{"formula": "Pb4TeS3", "sg": "Pm-3m", "xc": "r²SCAN", "density ρ [g/cm³]": 7.534, "mean distance to the closest neighbouring atom [Å]": 3.072, "cell length a [Å]": 6.145, "S–neighbour distance averaged over the 6 closest atoms [Å]": 3.072, "Te–neighbour distance averaged over the 6 closest atoms [Å]": 3.072}
{"formula": "scheelite-type CaZnF4(001) slab", "case": "5.5 Å thick film", "xc": "r²SCAN", "EA [eV]": 2.68}
{"formula": "MnSnGe(100) slab", "sg": "P4/nmm", "case": "8.6 Å thick film", "xc": "GGA-PBE", "remark": "not the ground state", "DOS within ~0.2 eV of E_F [states/eV per atom]": 0.728, "spin polarization around the Fermi energy [%]": -14.62, "largest single-site spin moment (m_max) [μ_B]": 2.542}
{"formula": "SbVSe4", "sg": "P-6m2", "case": "Ti-on-vanadium substitution (Ti(V)), at a (0001) biaxial strain of +2% (ordered structure's axes), site fraction 1/4", "xc": "rev-vdW-DF2", "DOS within ~0.4 eV of E_F [states/eV per atom]": 0.560, "spin polarization around the Fermi energy [%]": 9.07, "largest single-site spin moment (m_max) [μ_B]": 1.065}
{"formula": "Pt5ZnP", "sg": "P4/mmm", "case": "neutral antisite Zn on the Pt sublattice (ZnPt) (12-fold site), 28-atom simulation cell, with respect to the elemental phases", "xc": "PET-MAD-S 1.6 (machine-learned potential)", "E_f [eV]": -0.23}
{"formula": "MoSiC2", "sg": "P3m1", "case": "neutral missing Si atom (VSi) (site 1 of 2), 32-atom simulation cell, with respect to the elemental phases", "xc": "rev-vdW-DF2", "remark": "doubtful: it includes the strain energy of another functional's geometry", "E_f [eV]": 5.83}
{"formula": "Sc4InN5", "sg": "R-3m", "xc": "GGA-PBE", "cell length a [Å]": 3.226, "c-axis lattice parameter [Å]": 39.21}
{"formula": "hcp Na(0001) slab", "case": "15.5 Å thick film", "xc": "PBEsol+D3(BJ)", "WF [eV]": 2.97, "expt.": "Na (Im-3m): work function = 2.7 eV (polycrystal)"}
{"formula": "Mg3Cd3SeTe5", "sg": "P3m1", "case": "neutral native Se interstitial (Se(i)), supercell of 36 atoms", "xc": "mBJ", "theoretical largest energy gap near the Fermi level [eV]": 1.942, "theoretical highest occupied to lowest unoccupied eigenvalue gap [eV]": 1.942}
{"formula": "InAlN2(11-20) slab", "sg": "P3m1", "case": "5.0 Å thick film", "xc": "PBEsol+D3", "EA [eV]": 4.38}
{"formula": "LiHg3", "sg": "P6_3/mmc", "case": "neutral missing Li atom (VLi), 24-atom cell, Hg-rich growth conditions", "xc": "GGA-PBEsol", "E_f [eV]": 0.18}
{"formula": "WTe2", "sg": "Pmn21", "case": "sheet, 1 layer", "xc": "optB86b-vdW", "theoretical VBM–CBM gap [eV]": 0.00, "expt.": "WTe2 (1T' monolayer, Pmn21): band gap = 0.06 eV (monolayer, film, doped, ARPES)"}
{"formula": "PbGeSSe(010) slab", "sg": "Pmn2_1", "case": "11.5 Å thick film", "xc": "GGA-PBEsol", "theoretical minimum direct band gap [eV]": 0.757}
{"formula": "SnSeS", "sg": "P1", "case": "sheet, 1 layer", "xc": "PET-OMAD-S+D3(BJ) (machine-learned potential)", "ΔE_f [eV/atom]": -0.34}
{"formula": "MnWO4", "sg": "P2/c", "xc": "PW91", "largest single-site spin moment (m_max) [μ_B]": 4.223, "expt.": "ordered moment = 4.6 μB (for Mn, at a low temperature, by neutron powder diffraction, on a polycrystal)"}
{"formula": "CsRbCl2", "sg": "P4/mmm", "xc": "PET-OMat-S (machine-learned potential)", "V/N [A^3/atom]": 41.3}
{"formula": "MgZnO2", "sg": "I41/amd", "case": "(001) surface, 10.6 Å film", "xc": "DFT-LDA", "theoretical VBM–CBM gap [eV]": 1.64, "expt.": "MgZnO2 (alloy, P63mc): band gap = 4.5 eV (film)"}
{"formula": "Ir3Pt", "sg": "Pmmn", "xc": "GGA-PBEsol", "cell length a [Å]": 2.728, "unit-cell edge length b [Å]": 3.849, "c-axis lattice parameter [Å]": 10.90}
{"formula": "SrI2(100) slab", "sg": "Pnma", "case": "6.3 Å thick film", "xc": "PBE+D4", "E_vac − E_VBM [eV]": 6.45}
{"formula": "FeCo4", "sg": "C2/m", "case": "(100) surface, 3.6 Å film", "xc": "GGA-PBEsol", "WF [eV]": 4.76}
{"formula": "InGaSSe", "sg": "R3m", "xc": "PBE+D4", "theoretical minimum direct band gap [eV]": 0.558}
{"formula": "BaSrTiSnO6", "sg": "Pmmm", "xc": "DFT-LDA", "θ_D from elastic constants [K]": 582.3}
{"formula": "HfZr2N3", "sg": "P-3m1", "xc": "GGA-PBE", "DOS within ~0.4 eV of E_F [states/eV per atom]": 0.313}
{"formula": "YInAlN3", "sg": "P3m1", "case": "Zn substituting for Al, 1 in 9", "xc": "PET-OMat-S (machine-learned potential)", "substitutional energy [eV]": 2.58}